zirconium silicate [#125], +1.5% shear strain between [100] and [001]
functional: rigid-ion Morse (force field)
strain energy per atom: 0.889 meV per atom
shear stress τ: 1.927 GPa

LaBC [I4mm]
functional: DFT (PBEsol)
DOS within ~0.2 eV of E_F: 0.565 states/eV per atom
⟨v_F⟩: 3.122 10⁵ m/s

B2 CuZr
functional: r2SCAN meta-GGA
DOS within ~0.2 eV of E_F: 0.589 states/eV per atom
⟨v_F⟩: 4.359 10⁵ m/s
spin polarization ratio near the Fermi energy: -4.09 %
maximum local spin moment: 0.395 Bohr magnetons
structural energy difference relative to the Cm form: 27.64 meV per atom

calcite-type iron borate [#167], no spin
functional: DFT-LDA
DOS within ~0.2 eV of E_F: 0.902 states/eV per atom

SnReTe4 [P-6m2]
functional: rev-vdW-DF2
DOS within ~0.2 eV of E_F: 0.681 states/eV per atom

SnSi3 [P-4m2], on the lattice of GeSi3
functional: r2SCAN meta-GGA
remark: without LO-TO splitting
highest phonon wavenumber at q = 0 (without LO–TO splitting): 540 1/cm

ordered W0.25Mo0.75Se2 [#187]
functional: rev-vdW-DF2
harmonic average of the effective mass of holes over crystal directions: 1.016 m₀

ordered Pt2Ge0.25Si0.75 [#10], +0.5% biaxial strain in the (001) plane
functional: PET-OMAD-S (machine-learned potential)
cell volume per atom: 16 Å3/atom

zirconia [#29], +1.6% uniaxial strain along [001]
functional: r2SCAN0
calculated band gap: 6.6 eV
expt.: ZrO2 (phase not stated): band gap 5.8 eV (gate oxide)

indium phosphide [#166], at 12 GPa
functional: DFT-LDA
cell parameter a: 3.900 Å
unit cell dimension c: 19.78 Å
mass per unit volume: 5.575 g/cc
mean NN distance: 2.281 Å
average In-site bond length (4 nearest neighbors): 2.479 Å
expt.: InP (zincblende, F-43m) at ambient pressure: density 4810 kg/m³, or 4.81 g/cm³ (298 K)

BaSrO2 [P4/mmm], at 6 GPa
functional: GW (G0W0@PBE)
calculated direct band gap: 3.339 eV

titanium orthosilicate [#186]
functional: MS2
average electron effective mass: 2.98 m₀

GeSeSn2Te2 [#164]
functional: BLYP
remark: without LO-TO splitting
highest phonon wavenumber at q = 0 (without LO–TO splitting): 137 1/cm

GeO8Si2Sn [#47]
functional: rigid-ion Morse (force field)
cell volume per atom: 9 Å3/atom

germanium dioxide [#119]
functional: DFT-LDA
cell volume per atom: 16 Å3/atom
expt.: GeO2 (P42/mnm): volume 9.21 Å³/atom (diffraction)

B5NP4 [#8], -2% uniaxial strain along [010]
functional: DFT (PBEsol)
longest P–neighbour distance in the first coordination sphere: 1.998 Å
average Poisson strain: 0.243 %

ordered In0.5Ga1.5O3 [#146]
functional: HSE06@PBE
calculated direct band gap: 3.884 eV
expt.: In0.5Ga1.5O3 (alloy, monoclinic beta-Ga2O3 type (dominant), C2/m): band gap 4.55 eV (film)

fluorite-type nickel disilicide, -3% uniaxial strain along [110]
functional: GFN1-xTB (tight binding)
strain energy per atom: -3.706 meV per atom
uniaxial normal stress (compression negative): 2.545 GPa

In2GaAl3N6 [P31m]
functional: MACE-MPA-0+D3(BJ) (machine-learned potential)
B_0: 173 GPa

Al2GaGeSr2 [#25], -0.75% biaxial strain in the (100) plane
functional: DFT (PBEsol)
cell parameter a: 4.362 Å
unit-cell parameter b: 4.667 Å
unit cell dimension c: 7.452 Å
mass per unit volume: 4.066 g/cc
mean NN distance: 2.792 Å
minimum distance from Al to its nearest neighbors: 2.486 Å

K2NaAlF6 [Fm-3m], +0.75% biaxial strain in the (111) plane
functional: PBE+D3
cell volume per atom: 14 Å3/atom
expt.: unstrained K2NaAlF6 (Fm-3m): volume 13.36 Å³/atom (diffraction)

CTaW [#156]
functional: LAK
cell volume per atom: 13 Å3/atom

indium suboxide [#224]
functional: r2SCAN meta-GGA
DOS within ~0.2 eV of E_F: 0.440 states/eV per atom

CuO [P42/mmc]
functional: DFT (PBEsol)
cell parameter a: 2.898 Å
unit cell dimension c: 5.101 Å
mass per unit volume: 6.166 g/cc
mean NN distance: 1.930 Å
expt.: CuO (C2/c): density 6.515 g/cm³ (single crystal, X-ray density, X-ray diffraction)

O6ScSr2V [#14]
functional: r2SCAN meta-GGA
maximum local spin moment: 0.000 Bohr magnetons

Mo4SSe5Te2 [#156], P3m1 order with 15% unlike pairs
functional: PBE0@PBE
calculated direct band gap: 1.840 eV

strontium orthovanadate [#166], +2.4% uniaxial strain along [0001]
functional: r2SCAN meta-GGA
remark: doubtful
harmonic average of the effective mass of holes over crystal directions: 2.190 m₀

Cs2Ge2Cl3Br3 [P-4m2]
functional: DFT (PBE)
enthalpy of formation: -1.3 eV per atom

Hg2MgSe4Zn [#115]
functional: DFT (PBEsol)
mass per unit volume: 6.319 g/cc
mean NN distance: 2.551 Å

Lu2Sc2Si3 [#187], at 8 GPa
functional: DFT (PBEsol)
cell volume per atom: 22 Å3/atom

HfGeO4 [I-4m2]
functional: DFT (PBEsol)
average electron effective mass: 0.51 m₀

copper indium oxide [#99]
functional: PBE+D3(BJ)
mass per unit volume: 7.191 g/cc
mean NN distance: 2.074 Å
cell parameter a: 3.959 Å
unit cell dimension c: 3.099 Å
average In-site bond length (4 nearest neighbors): 2.338 Å